DFT results

Ga4Te2SeS in P3m1 by LDA (remark: doubtful: it includes the strain energy of another functional's geometry) => energy of formation -0.40 eV/atom
AuAg2Sn in P3m1 by PET-OMat-S (machine-learned potential) => volume 20.1 Å³/atom
VB in Cmcm, at the lattice parameters of MoB by r2SCAN => density of states within about 0.2 eV of the Fermi level 0.354 states/eV per atom, mean Fermi velocity 3.511 10⁵ m/s
PbMg₂SeTe₂ in Imm2, +2% strain applied along the [010] axis by PBEsol => volume 34.9 Å³/atom
BaCuSnS₄ in I4mm by PBEsol => density of states within about 0.2 eV of the Fermi level 0.659 states/eV per atom
In₂Hf₂O₇ in Fd3̄m, pressurized to 6 GPa by HSE06@PBE => computed smallest direct gap 1.987 eV
In₂GaSb₃S₉, 2D form by HSEsol => computed band gap 1.53 eV
Mo₂S₃Te in P3m1 by r2SCAN (remark: doubtful: it includes the strain energy of another functional's geometry) => energy of formation -0.76 eV/atom
BeZnO₂ in P3m1, ε_biax = -0.75% in the (0001) plane by PBE => energy relative to the unstrained cell 0.846 meV/atom, mean in-plane stress, positive in tension -2.031 GPa
Ge3SiO8 in P2/m, at 10 GPa by r2SCAN => hole mass (harmonic mean over directions) 1.250 m_e
InGaN₂ in P3m1, under uniaxial strain of -1.5% in the [112̄0] direction, other dimensions fixed by revPBE => computed band gap 0.39 eV; vs measured: In0.5Ga0.5N (alloy, wurtzite, P63mc): band gap 1.75 eV (film, 295 K, optical absorption)
SiGe in P3̄m1, under uniaxial strain of -4.5% in the [0001] direction, other dimensions fixed by PBEsol => energy relative to the unstrained cell 26.21 meV/atom, uniaxial stress, positive in tension -8.831 GPa